First-principles data

rock-salt PbS
functional: DFT-LDA
volume: 24.5 Å^3/atom
observed: volume = 26.15 Å³/atom (diffraction)

Zr2NiPb (P21/m)
functional: DFT (PBEsol)
remark: without LO-TO splitting
highest phonon wavenumber at q = 0 (without LO–TO splitting): 200 cm^-1

In3AsS2Se4 (Cm)
functional: BEEF-vdW
effective mass of electrons: 0.30 m_e

Co3Ru3MoTi (P4mm)
functional: HSEsol+SOC
electronic DOS in a window of about ±0.2 eV centered on the Fermi energy: 0.665 states/eV per atom

Pt2Nb (Immm)
functional: PET-OMat-S (machine-learned potential)
remark: without LO-TO splitting
highest phonon wavenumber at q = 0 (without LO–TO splitting): 185 cm^-1

MgSiO3 (C2/m), +2.4% equibiaxial strain in (001), other strain components zero
functional: hybrid DFT (HSE06)
calculated minimum direct band gap: 6.419 eV
observed: unstrained MgSiO3 (enstatite, Pbca): band gap = 8.8 eV (300 K, normal-incidence specular reflectance)

RbSr2NaCl6 (R3)
functional: PET-OMAD-S (machine-learned potential)
formation enthalpy: -2.26 eV atom⁻¹

SnO2 (Pnma)
functional: r²SCAN+rVV10
volume: 11.5 Å^3/atom
observed: SnO2 (P42/mnm): volume = 11.91 Å³/atom (diffraction)

WAlInO6 (P-31c)
functional: DFT (r2SCAN)
remark: without LO-TO splitting
highest phonon wavenumber at q = 0 (without LO–TO splitting): 828 cm^-1

Zn3MgS2Se2 (R3m)
functional: DFT (PBEsol)
volume: 21.6 Å^3/atom

In2S3 (Imm2), +2% uniaxial strain along [100]
functional: DFT (r2SCAN)
calculated minimum direct band gap: 1.316 eV
observed: unstrained In2S3 (β, tetragonal, spinel type, I41/amd): smallest direct gap = 2.03 eV

Al2GaPAs2 (Imm2)
functional: TM
formation enthalpy: -0.40 eV atom⁻¹